DFT results

| Formula | Symmetry | System | expt. | Functional | Result |
|---|---|---|---|---|---|
| gamma-titanium aluminide | - | - | TiAl (L1_0, P4/mmm): density = 3.89 g/cm³; TiAl (tetragonal P4/mmm): a = 2.831, c = 4.067 Å (phase in multiphase Ta-doped Ti-Al alloy, XRD Rietveld refinement) | GGA-PBE | lattice constant a 2.826 Å; lattice constant c 4.066 Å; density 3.828 g/cm³; mean distance to the nearest neighbour 2.826 Å; shortest distance between two atoms 2.826 Å |
| Na3As-type lithium phosphide | - | Ge-on-P substitution, 12.5% Ge-doped, under +2% (0001) epitaxial strain | - | GGA-PBEsol | lattice constant a 4.314 Å; lattice constant c 7.575 Å; mean distance from the doped site to its 11 nearest neighbours 2.701 Å; change in volume per atom 1.050 % |
| CdHgSTe | R3m | Se substituting for Te, 1 in 7 | - | GGA-PBEsol | lattice constant a 4.350 Å; lattice constant c 21.32 Å; mean distance from the doped site to its 4 nearest neighbours 2.631 Å; change in volume per atom -1.421 % |
| ordered Sn$_{0.5}$Ge$_{0.5}$O$_2$ | I4$_1$/a | - | - | GGA-PBE | lattice constant a 4.860 Å; lattice constant c 11.00 Å |
| Sc$_2$InAlN$_4$ | Pmm2 | - | - | r2SCAN meta-GGA | lattice constant a 3.147 Å; lattice constant b 4.496 Å; lattice constant c 6.258 Å |
| ZnCdAl$_4$O$_8$ | F$\bar{4}$3m | - | - | GGA-PBE | lattice constant a 8.337 Å |
| LiCdSn | P6$_3$/mmc | Zn-on-Sn substitution, x_Zn = 16.7% | - | GGA-PBEsol | lattice constant a 4.787 Å; lattice constant c 6.400 Å; mean distance from the doped site to its 3 nearest neighbours 2.620 Å; change in volume per atom -2.932 % |
| triiron aluminide (Fe$_3$Al) | Fm$\bar{3}$m | - | a = 5.78 Å (face-centred cubic) | GGA-PBEsol | lattice constant a 5.686 Å |
| europium(II) selenide (EuSe) | Fm$\bar{3}$m | - | a = 6.191 Å, density = 6.45 g/cm³ (halite) | GGA-PBEsol | lattice constant a 5.961 Å; density 7.242 g/cm³; mean distance to the nearest neighbour 2.980 Å; mean distance from Se to its 6 nearest neighbours 2.980 Å |
| manganese disulfide (MnS$_2$) | Fd$\bar{3}$m | - | MnS2 (hauerite, Pa-3): density = 3.4816 g/cm³ (X-ray) | GGA-PBEsol | lattice constant a 9.365 Å; density 3.852 g/cm³; mean distance to the nearest neighbour 2.308 Å; shortest distance between two atoms 2.308 Å |
| TiSnS3Se | P3m1 | Sb substituting for Se, 1 in 4 | - | PBE+D3(BJ) | lattice constant a 3.555 Å; lattice constant c 11.87 Å; mean distance from the doped site to its 3 nearest neighbours 2.888 Å; change in volume per atom 1.340 % |
| ZrSnS$_4$ | P2/m | P-on-S substitution (next to 2 Sn and 1 Zr), x_P = 6.25% | - | PBE+D3(BJ) | lattice constant a 5.630 Å; lattice constant b 3.641 Å; lattice constant c 6.517 Å; mean distance from the doped site to its 3 nearest neighbours 2.640 Å; change in volume per atom -0.043 % |
| ScZr | P3m1 | - | - | r2SCAN meta-GGA | lattice constant a 3.283 Å; lattice constant c 25.80 Å |
| NaPt$_3$B | P6/mmm | Se-on-B substitution, x_Se = 16.7% | - | r2SCAN meta-GGA | lattice constant a 5.656 Å; lattice constant c 5.588 Å; mean distance from the doped site to its 6 nearest neighbours 2.359 Å; change in volume per atom 4.785 % |
| 2H-molybdenum(IV) sulfide | - | I-on-S substitution, +1% (0001) epitaxial strain, dopant fraction 1/16 | - | PBE+D3(BJ) | lattice constant a 3.179 Å; lattice constant c 12.32 Å; mean distance from the doped site to its 3 nearest neighbours 2.787 Å; change in volume per atom 2.459 % |
| TiNiSi$_2$ | Pmmn | - | - | GGA-PBEsol | lattice constant a 3.843 Å; lattice constant b 5.593 Å; lattice constant c 4.844 Å; density 5.191 g/cm³; mean distance to the nearest neighbour 2.370 Å; shortest distance between two atoms 2.294 Å |